First-principles data

We ran DFT-PBEsol on Cu2InAlO4 [P-3m1, #164] and found that its softest optical mode frequency at q = 0 (negative if unstable) is 50.88 1/cm.
Measurements on ZrSiO4 (I41/amd) find a volume of 10.95 Å³/atom (diffraction). We ran SevenNet-l3i5+D3(BJ) (machine-learned potential) on ZrSiO4 [R-3m] and found that its volume is 22.8 Å³/atom.
We ran DFT-r2SCAN on a free-standing 2D crystal of PTeBiSe2 and found that its calculated energy gap is 0.26 eV.
When TaTiCo6Al4 [Pmm2, #25] ((001) biaxial strain, ε = -1.5%) is calculated with DFT-PBE, the longest center-to-vertex distance in the Ta coordination polyhedron is 2.557 Å and the out-of-plane strain normal to (001) is 1.499 %.
We ran DFT-PBE on SnSi4C5 [R3m] (+4.5% biaxial strain in the (0001) plane) and found that its strain energy is 63.53 meV/atom and its mean in-plane stress (negative in compression) is 17.88 GPa.
We ran DFT-PBE on nickel bismuthide [P63/mmc, #194] (lattice parameters set to NiSb values) and found that its net magnetization is 0.00 μ_B/atom.
We ran DFT-PBEsol on niobium monophosphide [P63/mmc, #194] and found that its D(E) averaged from about 0.2 eV below to about 0.2 eV above EF is 0.413 states/eV per atom, its isotropic shear modulus μ (Hill approximation) is 115.4 GPa, its E_VRH is 290.1 GPa, its energy per atom referenced to the I41md structure is 56.45 meV/atom, its Poisson's ratio from the Hill-averaged bulk and shear moduli is 0.257 and its vL (polycrystal) is 7.294 km s⁻¹.
We ran HSE06@PBE on monoclinic aluminum orthoniobate and found that its calculated energy gap is 5.68 eV.
We ran TPSS on Ag2TaNbO6 [R3, #146] and found that its me* is 0.59 m_e.
We ran SevenNet-0 (machine-learned potential) on InSc3Al2N6 [P3m1] (remark: without LO-TO splitting) and found that its highest Γ-point phonon frequency is 726 1/cm.
We ran rev-vdW-DF2 on a sheet of CaH4ZnO4 (-0.5% biaxial strain in its plane) and found that its E_vac − E_VBM is 4.38 eV.
We ran DFT-HSE06 on LaPrCl6 [P-6, #174] and found that its largest local magnetic moment (spin contribution) is 1.905 μ_B.